Computed values

DFT-r2SCAN gives Li4GaGe3 (P4/mmm) an atomic volume of 15.5 Å^3/atom. DFT-r2SCAN gives lead(II) metavanadate (C2/m) an atomic volume of 15.2 Å^3/atom. DFT-r2SCAN gives BaBr2Cl4 (C2/m) an atomic volume of 34.4 Å^3/atom. DFT-r2SCAN gives hexagonal yttrium monoaluminate an atomic volume of 11.8 Å^3/atom. Experiment gives it a volume of 12.34 Å³/atom (diffraction). DFT-r2SCAN predicts that Rb4WRe2O12 (I-42d) has an atomic volume of 21.9 Å^3/atom. DFT-r2SCAN predicts that LiRhS2 (R-3m) has an atomic volume of 15.9 Å^3/atom. DFT-r2SCAN gives Sc3ZrCu4 (Im-3m) an atomic volume of 17.1 Å^3/atom. r2SCAN+rVV10 gives Sc2RuRh5C (I4mm) an atomic volume of 13.8 Å^3/atom.